formula	space group	method	result	experimental value
Ag2VI3O11	Pbca	PBE0	lattice constant a 7.129 Å; lattice constant b 35.431 Å; lattice constant c 8.047 Å	-
molybdenum boron carbide	Cmcm	optB88-vdW	lattice constant a 3.110 Å; lattice constant b 17.554 Å; lattice constant c 3.073 Å	-
cubic Y2O3	Ia-3	LDA	lattice constant a 10.455 Å	a = 10.62 Å (D5_3 (bixbyite type), diffraction)
cubic lanthanum(III) oxide	-	r²SCAN+rVV10	lattice constant a 11.345 Å	a = 11.42 Å